Within optB86b-vdW, O4SiZr [R-3m, No. 166] is found to have a volume of 9.5 Å³ per atom. When O4SiZr (I41/amd) is measured, the volume is 10.93 Å³/atom (diffraction). AuNiS2 (gold nickel sulfide) [P2/c, No. 13] was studied in PET-OMat-S (machine-learned potential), where its volume equals 17.4 Å³ per atom. the Sr-Cd-Bi compound SrCd5Bi4 [P-3m1, No. 164] was studied in DFT-r2SCAN, where its volume equals 31.1 Å³ per atom. Within PET-OMAD-S (machine-learned potential), Cu2ZnGeSe4 [Pmn21] is found to have a volume of 21.4 Å³ per atom. In the lab, Cu2ZnGeSe4 (I-42m) shows a volume of 21.73 Å³/atom (diffraction). V3B4 (vanadium boride) [Immm, No. 71] (at 6 gigapascals) was studied in DFT-r2SCAN, where its volume equals 8.3 Å³ per atom. Measurements on V3B4 (Immm) at ambient pressure find a volume of 8.62 Å³/atom (295 K, diffraction). Within SevenNet-0 (machine-learned potential), the Ti-Co-Ni-Al compound Ti2Co5NiAl4 [I4/mmm, No. 139] (+1% [001] uniaxial strain) is found to have a volume of 12.3 Å³ per atom. Within r²SCAN+rVV10, HfTaTeSSe2 [Pm] (+1.2% biaxial strain in the (001) plane) is found to have a volume of 24.4 Å³ per atom. CaSnS2 (calcium tin sulfide) [R-3m, No. 166] was studied in DFT-PBEsol, where its volume equals 23.5 Å³ per atom.